DFT results

ZnPbS2 [No. 166], -1.5% biaxial strain in the (0001) plane by rev-vdW-DF2 (remark: doubtful: the gap is so narrow that the bands may be inverted) => harmonic mean of the directional hole effective masses 0.236 m_e
15R-zinc sulfide, -3% biaxial strain in the (0001) plane by Stillinger-Weber (force field) => strain energy E_s 17.40 meV/atom, mean in-plane normal stress in the tension-positive convention -5.816 GPa
AuNi [No. 166] by PBE => volume 15 A^3/atom
VPtGeSi [No. 6], -1.5% biaxial strain in the (001) plane by PBEsol => density of states N(E) averaged over approximately E_F ± 0.2 eV 0.627 states/eV per atom, strain energy E_s 5.503 meV/atom, mean in-plane normal stress in the tension-positive convention -3.839 GPa
niobium pentachloride [No. 87] by PBE+D3(BJ) => heat of formation -1.3 eV/atom [experiment: NbCl5 (C2/m): formation enthalpy = -797.7 kJ/mol (at 298 K)]
Mn6Ca2As5 [No. 139] by PBE => magnetic moment 1.0 μB/atom
t-hafnium oxide, +1% uniaxial strain along [001] by PBE => wavenumber of the lowest-lying optical phonon at the Brillouin zone centre (negative if imaginary) 30.90 1/cm, mean electronic dielectric constant ε_∞ 5.003 [experiment: unstrained HfO2 (phase not stated): electronic permittivity = 4 (from refractive index squared)]
niobium dioxide [No. 141] by AM05 => density of states N(E) averaged over approximately E_F ± 0.2 eV 0.246 states/eV per atom
Nb2O3Se [P3m1] by PBE+D3(BJ) => volume 14 A^3/atom
Al3PAs2 [Cmc21], +3% uniaxial strain along [010] by PBEsol => ε(0) 11
AlYScN3 [No. 156] by HSE06 => computed electronic band gap 3.3 eV
SrBaNBr [No. 160], +1.2% uniaxial strain along [0001] by HSE06@PBE => computed minimum vertical band gap 2.641 eV
Ag2InGaS4 [I-4], at 2 GPa by PBE => volumetric change -3.233 %
Mo2ZrHfSi2 [No. 26] by r²SCAN => lattice parameter a 3.505 Å, b lattice parameter 8.196 Å, length of lattice vector c 6.954 Å, volumetric mass density 8.607 g/cm^3, average nearest-neighbor distance ⟨d_NN⟩ 2.588 Å, distance from molybdenum to the closest atom in its first coordination shell 2.512 Å
Ir3Mn3La2Ge4 [No. 10], -1.5% biaxial strain in the (001) plane by PBE => computed electronic band gap 0.0 eV
TiHfCN [No. 156] by PET-MAD-S 1.6 (machine-learned potential) => isotropic shear modulus μ (Hill approximation) 140.7 GPa, E_VRH 351.8 GPa, elastic constant C11 465.7 GPa, elastic constant C12 130.7 GPa, elastic constant C13 102.8 GPa, elastic constant C33 508.9 GPa